Calculated properties

Mg2Zn2Se3Te (P3m1)
functional: PBEsol
atomic volume: 25.7 A^3/atom

KAg2PSe4 (I222)
functional: r2SCAN
atomic volume: 26.2 A^3/atom

Ti₂CuAl₂ (R3m, no. 160), -1% uniaxial strain along [0001]
functional: EAM (force field)
atomic volume: 16.3 A^3/atom

ordered Ga₀.₅Al₀.₅BAs₂ (Imm2, no. 44)
functional: HSE06
atomic volume: 18.2 A^3/atom

La₂Au₃Al₄Ge (P4̄m2, no. 115), -1% uniaxial strain along [100]
functional: r²SCAN+SOC
atomic volume: 20.5 A^3/atom

ZnIn₂PbAs₄ (I4̄2m, no. 121)
functional: PBEsol
atomic volume: 27.3 A^3/atom

V₂Co₃Pd (C2, no. 5)
functional: SOGGA11
atomic volume: 12.7 A^3/atom

epsilon-MoO₃, -3% uniaxial strain along [100]
functional: r²SCAN+rVV10
atomic volume: 12.1 A^3/atom
observed: unstrained MoO3 (Pnma): volume 12.69 Å³/atom (diffraction)

pyrochlore Y₂V₂O₇, +0.75% biaxial strain in the (111) plane
functional: PBEsol
atomic volume: 11.3 A^3/atom

Au₂InGa₂ (P6₃/mmc, no. 194), +3% uniaxial strain along [0001]
functional: PBEsol
atomic volume: 20.1 A^3/atom

Nb₆FePd (Pm3̄, no. 200)
functional: LDA
atomic volume: 16.0 A^3/atom

Sc₉Al₃SO₂ (P3̄m1, no. 164)
functional: PBEsol
atomic volume: 17.8 A^3/atom

C₁₂H₁₂N₂Se₂ (P1̄, no. 2), at 3 GPa
functional: PET-OMAD-S+D3(BJ) (machine-learned potential)
atomic volume: 8.7 A^3/atom

CFN (Imm2, no. 44), at 2 GPa
functional: r²SCAN+D3(BJ)
atomic volume: 13.5 A^3/atom

CaO₆Cl₂ (C2/c, no. 15)
functional: r²SCAN+rVV10
atomic volume: 13.7 A^3/atom

scheelite-type CaSeO₄
functional: r2SCAN
atomic volume: 12.5 A^3/atom

ordered Hg₀.₅Zn₀.₅Se₀.₅Te₀.₅ (P3m1, no. 156)
functional: SOGGA
atomic volume: 28.1 A^3/atom

Ga₅NAs₃Sb (R3m, no. 160)
functional: r2SCAN
atomic volume: 21.6 A^3/atom

Sr₂VInAl₂S₈ (P4̄2m, no. 111)
functional: LDA
atomic volume: 22.8 A^3/atom

HfFeRhIn (F-43m)
functional: r2SCAN
atomic volume: 15.7 A^3/atom

ordered In₀.₅Ga₀.₃₇₅Al₀.₁₂₅As (P4̄m2, no. 115), +1.5% uniaxial strain along [110]
functional: PBEsol
atomic volume: 25.6 A^3/atom

MgLi₂SnS₄ (P4̄2m, no. 111)
functional: PET-OMAD-S (machine-learned potential)
atomic volume: 21.7 A^3/atom

P₂O₃ (P2₁/m, no. 11)
functional: r²SCAN+D3(BJ)
atomic volume: 14.7 A^3/atom
observed: volume 16.60 Å³/atom (diffraction)

PdCu₂Te₆ (P3̄1m, no. 162), +1% biaxial strain in the (0001) plane
functional: MACE-MPA-0 (machine-learned potential)
atomic volume: 24.5 A^3/atom